With rVV10, we obtain for TiMoS4 (R3m) a volume of 18.9 Å³ per atom.
With r²SCAN+D3(BJ)-ATM+SOC, we obtain for HfTaGe (#46) a volume of 17.7 Å³ per atom.
Calculations on TaZr2 (#139) with vdW-DF2 yield a volume of 23.0 Å³ per atom.
Calculations on AlB5N6 (#156) ((0001)-plane biaxial strain: +0.75%) with PBEsol yield a volume of 6.7 Å³ per atom.
With r2SCAN, we obtain for Al2Si2AsP (#8) a volume of 21.3 Å³ per atom.
With HSE06, we obtain for AuPdSb (#198) a volume of 20.7 Å³ per atom.
With PBEsol, we obtain for zinc-blende BeS (F-43m) (+1% biaxial strain in the (110) plane) a volume of 14.4 Å³ per atom.
With HSE06, we obtain for ZnRhF6 (R-3) a volume of 13.0 Å³ per atom.
Calculations on Al2Ga3P4Sb (#160) with LDA yield a volume of 21.3 Å³ per atom.
With N12, we obtain for MgHg3Te4 (#115) a volume of 34.8 Å³ per atom.
With SevenNet-l3i5 (machine-learned potential), we obtain for TaV2MoO6 (#146) (under 2.5 GPa) a volume of 11.8 Å³ per atom.
With EAM (force field), we obtain for hcp gold a volume of 16.8 Å³ per atom. Experiment gives it a volume of 17.77 Å³/atom (diffraction).
With vdW-DF3-opt1, we obtain for LaAgPt2Zn2 (#66) a volume of 18.2 Å³ per atom.
With HSE06, we obtain for Hf6NiGa2 (#189) a volume of 19.4 Å³ per atom.
With r2SCAN, we obtain for Ga2Al2N3P (#35) a volume of 13.0 Å³ per atom.
With AM05, we obtain for ZrPdGeSi (#31) a volume of 16.1 Å³ per atom.